Simulation summary

MgRhBi (Cmcm) by r2SCAN+rVV10 → V/N 19 A^3/atom
Nd4O4Se3 (Amm2, orthorhombic) by r2SCAN+rVV10 → V/N 20 A^3/atom [experimental value: volume 19.66 Å³/atom (293 K, diffraction)]